Calculated properties

triclinic C17H15NO4 [P1, no. 1], biaxial ε∥ = -2%, (001) plane; PET-MAD-S 1.6+D3(BJ) (machine-learned potential); volume: 9 Å³/atom; vs measured: unstrained C17H15NO4 (P1): volume 10.02 Å³/atom (293 K, diffraction)
tetragonal CTe2 [P42/mnm, no. 136], at 2 gigapascals; rVV10; calculated band gap: 0.0 eV